DFT results

Crystal & Symmetry & System & experimental value & Method & Remark & Result \\
\hline
C2Ge5Si5 & P3m1 & - & - & r2SCAN meta-GGA & - & volume 18.0 Å³ per atom \\
MoSSe & P6$_3$mc, hexagonal & - & - & PBE+D3(BJ) & - & density 6.221 g/cm³; mean distance to the nearest neighbour 2.444 Å \\
SnO$_2$ & P3$_2$21, trigonal & - & SnO2 (rutile, P42/mnm): band gap = 3.5 eV & HSE06 hybrid DFT & - & calculated smallest direct gap 3.411 eV \\
Ca$_3$Mn$_4$Ge$_4$ & I-43m, cubic & - & - & DFT (PBE) & - & lattice constant a 7.485 Å \\
LaGa$_2$ & P6/mmm, hexagonal & - & - & DFT (PBEsol) & - & density of states within about 0.2 eV of the Fermi level 0.551 states/eV per atom; mean Fermi velocity 4.583 10⁵ m/s; Drude plasma energy (mean over directions) 3.936 eV; Drude plasma energy (in the basal plane) 4.186 eV; Drude plasma energy (along c) 3.382 eV; resistivity times mean free path, ρλ (mean over directions) 16.89 10⁻¹⁶ Ω m² \\
LiAg$_2$Sb & Fm-3m, cubic & - & - & DFT (PBEsol) & - & formation energy -0.21 eV per atom \\
HfTa$_3$Si$_4$ & Pmma, orthorhombic & at 3 GPa & - & PW91 & - & calculated band gap 0.00 eV \\
Pb$_3$Ti$_2$SnO$_9$ & P4mm, tetragonal & -2% biaxial strain in the (100) plane & - & DFT (PBEsol) & - & volume 12.6 Å³ per atom \\
HfCoGe$_2$Si$_2$ & R3m, rhombohedral & -1% biaxial strain in the (11-20) plane & - & DFT (PBE) & - & lattice constant a 3.729 Å; lattice constant c 24.02 Å; density 7.486 g/cm³; mean distance to the nearest neighbour 2.390 Å; shortest distance from Si to its first shell of neighbours 2.225 Å; longest distance from Si to its first shell of neighbours 2.717 Å \\
Fe & Fm-3m & - & Fe (Im-3m): volume = 11.70 Å³/atom (8 K, diffraction) & DFT (PBE) & doubtful & volume 10.3 Å³ per atom \\
Li13Sn5 & P-3m1 & - & - & DFT-LDA & - & formation energy -0.47 eV per atom \\
PdCdIn$_8$ & C222, orthorhombic & - & - & DFT (PBEsol) & - & density 7.700 g/cm³; mean distance to the nearest neighbour 2.771 Å; lattice constant a 6.749 Å; lattice constant b 11.25 Å; lattice constant c 6.462 Å; mean distance from the Pd site to its 8 nearest neighbours 2.755 Å \\
Bi$_3$Cu$_3$Sn$_2$ & Pmm2, orthorhombic & - & - & MS2 & - & density of states within about 0.2 eV of the Fermi level 0.397 states/eV per atom \\
TaRhIrCo & Pmmm, orthorhombic & - & - & PET-OMat-S (machine-learned potential) & - & shear modulus (Hill average) 160.9 GPa; Young's modulus (Hill average) 402.0 GPa; Poisson's ratio (Hill average) 0.249; longitudinal speed of sound in a polycrystal 5.521 km/s; transverse speed of sound in a polycrystal 3.190 km/s; elastic Debye temperature 437.0 K \\
BaCaHf$_2$O$_6$ & Amm2, orthorhombic & - & - & rSCAN & - & calculated band gap 4.28 eV \\
ZrSSe & P3m1 & - & - & PBE+D3(BJ) & - & volume 23.1 Å³ per atom \\